Simulation summary

SnTi2HfO6 (P4/mmm), at 6 GPa by DFT (PBE) → volume 11.2 Å3/atom
ScAlO3 (R32), -1.5% biaxial strain in the (11-20) plane by DFT (PBEsol) → strain along the (11-20) plane normal 1.160 %
TaW5 (P2/m) by RPBE (remark: doubtful: it includes the strain energy of another functional's geometry) → formation energy per atom -0.01 eV atom⁻¹
KLaTi2O6 (I-42m) by DFT (PBE) → volume 12.2 Å3/atom
zinc monosulfide (P3m1) by r2SCAN meta-GGA → unit-cell parameter a 3.809 angstrom, unit cell dimension c 24.90 angstrom, mass per unit volume 4.138 g/cm3, mean nearest-neighbour distance 2.333 angstrom; vs measured: ZnS (phase not stated): density 4 g/cm³ (powder, typical pigment grade)
Ba2ZrSnO6 (Fm-3m) by DFT (PBE) → static dielectric constant 28.0
PbZrO2Se (P4mm), (100) in-plane biaxial strain of -1% by DFT (PBE) → calculated smallest direct gap 2.329 eV
ordered Sc0.25Ga0.25Al0.5N (Cm), (010) in-plane biaxial strain of +2.4% by HSE06 hybrid DFT → calculated bandgap energy 3.76 eV
ZrSiC2 (R3m) by DFT (PBEsol) → volume 13.1 Å3/atom
Hf3W2Si3 (P63/mcm) by MACE-MPA-0 (machine-learned potential) → VRH shear modulus G 97.65 GPa, isotropic Young's modulus in the Voigt–Reuss–Hill (VRH) scheme 251.5 GPa, elastic tensor component C11 367.1 GPa, elastic tensor component C12 148.0 GPa, elastic tensor component C13 72.33 GPa, elastic tensor component C33 458.9 GPa
ordered SrBr1.5I0.5 (P-6m2), (10-10) in-plane biaxial strain of +0.75% by DFT-LDA → unit cell dimension c 12.00 angstrom, mass per unit volume 3.278 g/cm3, mean nearest-neighbour distance 2.950 angstrom, min. Br–1NN distance 2.885 angstrom, distance from Br to its farthest first-shell neighbor 2.969 angstrom, strain along the (10-10) plane normal -0.739 %
GaB3SbAs3 (Ima2), Cm-ordered, unlike-pair fraction 42% by DFT (PBE) (remark: doubtful: it includes the strain energy of another functional's geometry) → formation energy per atom 0.21 eV atom⁻¹
NiSnNb2O8 (C2/m), +0.5% biaxial strain in the (001) plane by PET-OMat-S (machine-learned potential) → strain energy per atom 0.450 meV per atom, avg. in-plane stress (+ = tension) 1.016 GPa
InAlSb2 (R3m), on the lattice of GaAlSb2 by PET-OMat-S (machine-learned potential) → VRH shear modulus G 17.75 GPa, isotropic Young's modulus in the Voigt–Reuss–Hill (VRH) scheme 48.82 GPa, elastic tensor component C11 93.99 GPa, elastic tensor component C12 52.89 GPa, elastic tensor component C13 47.75 GPa, elastic tensor component C33 100.9 GPa
zircon-type bismuth vanadium tetraoxide, +1.2% strain applied along the [110] axis by SevenNet-0 (machine-learned potential) → strain energy per atom 0.244 meV per atom, longitudinal stress in uniaxial tension (+) or compression (−) 0.458 GPa
tungsten(IV) sulfide, 2D form, under an in-plane biaxial strain of -1% by DFT (PBEsol) → harmonic mean of the directional hole effective masses 0.421 m_0, strain energy per atom 3.553 meV per atom, mean normal membrane stress (tension positive) -1.937 N/m
ordered ScIn0.5Ga0.5O3 (Cm), (001) in-plane biaxial strain of +1.2% by DFT (PBEsol) → harmonic mean of the directional hole effective masses 2.238 m_0, strain energy per atom 2.211 meV per atom, avg. in-plane stress (+ = tension) 2.715 GPa
Sc3RuIr2P3 (Amm2), (010) in-plane biaxial strain of +2% by DFT-LDA → volume 14.9 Å3/atom
Na5FeO4 (Pmmn) by r2SCAN meta-GGA → net spin moment 0.50 μ_B/atom
TiTaO4 (I-4m2), at 12 GPa by DFT (PBEsol) → unit-cell parameter a 3.904 angstrom, unit cell dimension c 8.582 angstrom, mass per unit volume 7.433 g/cm3, mean nearest-neighbour distance 1.956 angstrom
GeTi3O8 (P312), -1.5% strain applied along the [0001] axis by r2SCAN meta-GGA → volume 22.9 Å3/atom
SnSrTi2O6 (Amm2) by r2SCAN meta-GGA → calculated smallest direct gap 2.255 eV
Ge2ZrTiO8 (P2), -1.5% biaxial strain in the (001) plane by DFT (PBE) → strain energy per atom 3.937 meV per atom, avg. in-plane stress (+ = tension) -3.326 GPa
GaAlO3 (Cm), [100] axis strained by +4.5%, remaining dimensions unchanged by PBE0@PBE → calculated smallest direct gap 5.191 eV; vs measured: GaAlO3 (alloy, R-3c): band gap 6.45 eV (film, XPS energy-loss onset)